DFT results

orthorhombic bismuth tungsten oxide (space group Pca2$_1$)
functional: r2SCAN with spin-orbit coupling
E$_g$ (r2SCAN+SOC): 2.50 eV

Mg$_5$In$_6$O$_8$(PO$_4$)$_4$ (space group C2/m)
functional: r2SCAN+rVV10
ΔH$_f$: -2.46 eV/atom

Heusler alloy Ru$_2$TiGe, (110) facet
functional: r2SCAN
work function φ: 4.36 eV

NiZn$_2$ intermetallic (space group P$\bar{6}$2m)
functional: r2SCAN
ΔH$_f$: -0.15 eV/atom

Ni$_2$Ir$_3$Pt$_3$ intermetallic (space group P4/nmm)
functional: r2SCAN
volume: 13.8 Å³ per atom

HgZn3S4 (space group P-43m)
functional: a learned potential, on slabs that it relaxed and DFT didn't
Wulff-averaged surface energy from slabs optimized by a machine learning interatomic potential without DFT relaxation: 0.59 J m⁻²
relative area of the predominant {hkl} family on the equilibrium crystal shape (ECS), from MLIP-optimized slabs without DFT reoptimization: 87 %
equilibrium crystal shape (ECS) flatness (slabs relaxed by ML potential, not DFT): 1
elongation of the Wulff polyhedron based on surface slabs relaxed by a machine-learned force field instead of DFT: 1
ECS sphericity from MLFF-relaxed slabs without DFT relaxation: 0.93

Na$_3$As (trisodium arsenide) (space group Fm$\bar{3}$m)
functional: r2SCAN+rVV10
volume: 21.9 Å³ per atom
observed: Na3As (P63/mmc): volume = 25.17 Å³/atom (diffraction)

FeAl (space group Imma)
functional: r2SCAN
modulus of rigidity: 78 GPa
modulus of elasticity: 198 GPa
observed: FeAl (B2, Pm-3m): Young's modulus = 259 GPa

TiV$_4$W$_8$Hg$_2$ intermetallic (space group C2/m)
functional: r2SCAN
volume: 16.2 Å³ per atom

hafnium cobalt beryllium silicide (Hf$_3$Co$_4$Be$_7$Si) (space group Fm$\bar{3}$m)
functional: r2SCAN
volume: 11.4 Å³ per atom

K$_3$SbO (space group P1), (012) facet
functional: r2SCAN
remark: may be polar
specific surface energy: 0.24 J m⁻²

cesium silver niobium sulfide (Cs$_2$AgNbS$_4$) (space group Fddd), (001) facet, against: InP
functional: r2SCAN+rVV10
remark: about 0.6 eV less on a face of like energy
depth of the valence band maximum below the vacuum level in semilocal DFT: 4.78 eV
electron affinity (semilocal DFT): 2.28 eV

La3GeTe2 (space group I4/mmm)
functional: r2SCAN
magnetic moment per atom: 0.00 μB per atom

molybdenum iron arsenide (MoFe$_6$As$_4$) (space group I4mm)
functional: r2SCAN
largest atomic magnetic moment: 2.64 Bohr magnetons
μ$_{0M}$: 0.00 T
modulus of the electron spin polarization P(E$_F$): 0.00 %
ferromagnetic stabilization energy relative to the lowest competing magnetic order: -57 meV per magnetic atom

Na$_7$PO$_6$ (space group P2$_1$2$_1$2$_1$)
functional: a learned potential, on a structure that the potential relaxed and DFT didn't
MLIP-relaxed volume (no DFT relaxation): 13.16 Å³ per atom
ΔE$_f$ with both energy and relaxation from an ML potential instead of DFT: -1.978 eV/atom
machine-learned force field energy above the hull of competing phases (MLFF-optimised geometry, not optimised by DFT): 46 meV/atom

ThNiBN (space group P4/nmm)
functional: r2SCAN+rVV10
B$_0$: 208 GPa